1. ordered Ge₀.₂₅Si₀.₇₅ (P3m1), +1.6% biaxial strain in the (0001) plane: PET-OMat-S (machine-learned potential) mean lattice thermal conductivity at 300 K 59.38 W/(m K), lattice thermal conductivity across the c axis at 300 K 66.02 W/(m K), lattice thermal conductivity along the c axis at 300 K 46.11 W/(m K), mean lattice thermal conductivity at 300 K with a single isotope of each element 66.27 W/(m K); vs experiment: Ge0.25Si0.75 (alloy, amorphous): thermal conductivity = 0.76 W/(m K) (298 K, cross-plane, sputtered film), thermal conductivity = 0.76 W/(m K) (film, differential 3-omega), thermal conductivity = 0.76 W/(m K) (298 K, sputtered film, out-of-plane)
2. zinc-blende cuprous chloride (F4̄3m): GGA-PBE mean electron mass 0.20 m_e; vs experiment: electron mass = 0.43 m_e (experimental value from a literature table)